Simulation summary

In experiments on Mo0.5W0.5Se2 (monolayer, P63/mmc), the optical gap is 1.65 eV (monolayer, 12 K, photoluminescence). Calculations on a sheet of WMoSe4 [Pmma] (2 layers) with HSE06@PBE yield a computed band gap of 1.72 eV.

Calculations on MgCdAl₄S₈ [F4̄3m, No. 216] with DFT (PBE) yield a computed band gap of 2.55 eV.

With rev-vdW-DF2, we obtain for Cs₇K₅In₂As₆ [Pm, No. 6] a computed band gap of 0.31 eV.

Calculations on CdMg2ZnSe2Te2 [Cmm2] with DFT (PBE) yield a computed band gap of 1.25 eV.

In experiments on BN (P-6m2), the optical gap is 5.83 eV (film, 1 layer, UV-vis absorption). Calculations on a sheet of boron nitride [P6̄m2, No. 187] (3 ML) with HSE06@PBE yield a computed band gap of 5.73 eV.

Calculations on Cd₅AgIn₂ [I4/mmm, No. 139] with vdW-DF-C09 yield a computed band gap of 0.00 eV.

Calculations on an InGaAl₂N₄(1 0 0) slab [I4̄, No. 82] (11.4 Å thick layer) with DFT (PBE) yield a computed band gap of 0.36 eV.

Experiment gives bulk HfO2 (monoclinic, P21/c) a band gap of 5.7 eV. With HSE06@PBE, we obtain for a monoclinic hafnium dioxide(0 0 1) slab (10.5 Å thick layer) a computed band gap of 6.10 eV.